Compound  Space group  System  Method  Remark  Result  lab value
M-YTaO4  C2/c  -  r²SCAN  -  total energy with respect to the P-4m2 structure -233.2 meV/atom  -
KLi2AuO2  Imm2  -  MACE-MPA-0 (machine-learned potential)  -  enthalpy of formation -1.06 eV atom⁻¹  -
orthorhombic BiLiSe6Zr2  Pmm2  at 1 GPa  PBE0  -  calculated E_gap 1.73 eV  -
TaGe  Cmmm  -  rSCAN  -  atomic volume 19.3 Å3/atom  -
HfVMoC2  R3m  on the lattice of TiVMoC2  GGA-PBE  -  electronic density of states near the Fermi level (within about 0.2 eV) 0.322 states/eV per atom; intraband plasma frequency ωp (isotropic average) 4.086 eV; in-plane Drude plasma frequency 4.119 eV; c-axis unscreened plasma energy 4.019 eV; direction-averaged ρλ 15.48 10⁻¹⁶ Ω m²; in-plane ρ0 × λ (⊥ c) 15.38 10⁻¹⁶ Ω m²  -
monoclinic Se8SnTaTi2  P2/m  at 1 GPa  r²SCAN+D3(BJ)  -  atomic volume 22.8 Å3/atom  -
monoclinic Cd2Se3TeZn2  Cm  -4.5% biaxial strain in the (001) plane, other dimensions held  r²SCAN  -  mean in-plane stress σ∥ (positive = tensile) -6.302 GPa  -
ordered Cd0.5Zn0.5Cl2  -  2D sheet  rSCAN  -  IP 8.34 eV  -
rhombohedral ordered Ge2.5Si0.5N4  R-3m  +2.25% biaxial strain in the (11-20) plane  PET-MAD-S 1.6+D3(BJ) (machine-learned potential)  -  atomic volume 9.8 Å3/atom  -
rhombohedral AlCo  R-3m  -1.5% uniaxial strain along [11-20]  GGA-PBEsol  -  magnetic moment per atom 0.31 μB per atom  -
tetragonal FeGe3La  I4mm  -  LDA  -  electronic density of states near the Fermi level (within about 0.2 eV) 0.479 states/eV per atom  -
tetragonal ordered Si0.5Ge0.5  I-4m2  -  GGA-PBE  -  θD^el 447.5 K  -
Mn4Sn2CN  P-3m1  -  PET-OMat-S (machine-learned potential)  -  GH 56.06 GPa; Hill-averaged Young's modulus 147.2 GPa; elastic stiffness constant C11 222.9 GPa; elastic stiffness constant C12 104.8 GPa; elastic stiffness constant C13 74.14 GPa; elastic stiffness constant C33 225.8 GPa  -
Ga4TeSe3  P3m1  -  PBE+D3(BJ)  -  elastic stiffness constant C13 11.70 GPa; elastic stiffness constant C33 35.96 GPa; elastic stiffness constant C44 11.66 GPa; Poisson's ratio from the Hill-averaged bulk and shear moduli 0.234  -
GeSi5C5Sn  P3m1  -  MACE-MPA-0 (machine-learned potential)  without LO-TO splitting  highest-frequency Γ mode without LO–TO splitting 791 cm⁻¹  -
trigonal ordered Ta0.375Nb0.625C  P3m1  -  PET-OMat-S (machine-learned potential)  -  minimum optical phonon frequency ω_min at the Γ point (imaginary modes negative) 31.88 cm⁻¹  -
tetragonal ordered InTe0.6S0.4  I4/mmm  -4.5% uniaxial strain along [100], other dimensions held  GGA-PBEsol  doubtful: the result may have an error that comes from the set-up or the analysis  longest center-to-vertex distance in the In coordination polyhedron 3.011 Å  -
trigonal Al3As6Ga2In  P31m  -  r²SCAN+D3(BJ)  -  elastic stiffness constant C33 157.8 GPa; elastic stiffness constant C44 34.07 GPa; Poisson's ratio from the Hill-averaged bulk and shear moduli 0.262; empirical Vickers hardness estimate 6.336 GPa; polycrystalline longitudinal sound velocity 5.284 km/s; transverse sound velocity vt of the polycrystalline aggregate 3.003 km/s  -
monoclinic ordered AlAs0.5P0.5  P21/m  -  GGA-PBE  -  atomic volume 22.9 Å3/atom  -
hexagonal NW  P63mc  -  CHGNet 0.3.0 (machine-learned potential)  -  B0 263 GPa  NW (P-6m2): bulk modulus 342 GPa (powder, hydrostatic volume compression)
hcp Co  -  -  PET-OMat-S (machine-learned potential)  -  atomic volume 10.8 Å3/atom  volume 11.08 Å³/atom (diffraction)
vacancy-ordered layered perovskite Bi2Br9Cs3  -  +4.5% uniaxial strain along [1-100]  GGA-PBEsol  -  direction-averaged optical dielectric constant 4.102; direction-averaged n(0) 2.025  -
monoclinic AlBGaN3  Cm  -  MACE-MPA-0+D3(BJ) (machine-learned potential)  -  atomic volume 9.2 Å3/atom  -
In5P2As3  Imm2  +1.5% biaxial strain in the (010) plane  GGA-PBEsol  -  atomic volume 27.4 Å3/atom  -
NiRu  P4/mmm  on the lattice of NiFe  MACE-MPA-0 (machine-learned potential)  -  GH 175.9 GPa; Hill-averaged Young's modulus 471.9 GPa; elastic stiffness constant C11 717.0 GPa; elastic stiffness constant C12 403.4 GPa; elastic stiffness constant C13 391.8 GPa; elastic stiffness constant C33 652.8 GPa  -
trigonal Co3Pd  P-3m1  -  GGA-PBEsol  -  electronic density of states near the Fermi level (within about 0.4 eV) 1.052 states/eV per atom; spin polarization near the Fermi level -58.33 %; highest spin moment of any atom 1.920 Bohr magnetons  -
Cl6Cs2GdLi double perovskite  -  -  PBE+U  -  cell length a 10.68 Å  a = 10.534 Å (elpasolite (cubic K2NaAlF6 type), powder X-ray diffraction)
monoclinic InN7Sc4Y2  Cm  -2.25% uniaxial strain along [100]  PET-OMAD-S (machine-learned potential)  -  atomic volume 12.1 Å3/atom  -
vacancy-ordered double perovskite Cl6Cs2Sn  -  +0.8% uniaxial strain along [001]  GGA-PBEsol  -  total (electronic + ionic) dielectric constant 6.1  -
OsSnO  Pmn21  -  GW (G₀W₀@PBE)  -  calculated direct gap Eg,dir 0.629 eV  -
Cs2Ba2Cl3Br3  Pmm2  -  HSE06@PBE  -  calculated direct gap Eg,dir 5.323 eV  -
SnGe4Si  P3m1  -  r²SCAN  doubtful  elastic stiffness constant C44 42.75 GPa; Poisson's ratio from the Hill-averaged bulk and shear moduli 0.215; empirical Vickers hardness estimate 7.065 GPa; polycrystalline longitudinal sound velocity 5.083 km/s; transverse sound velocity vt of the polycrystalline aggregate 3.061 km/s; θD^el 348.2 K  -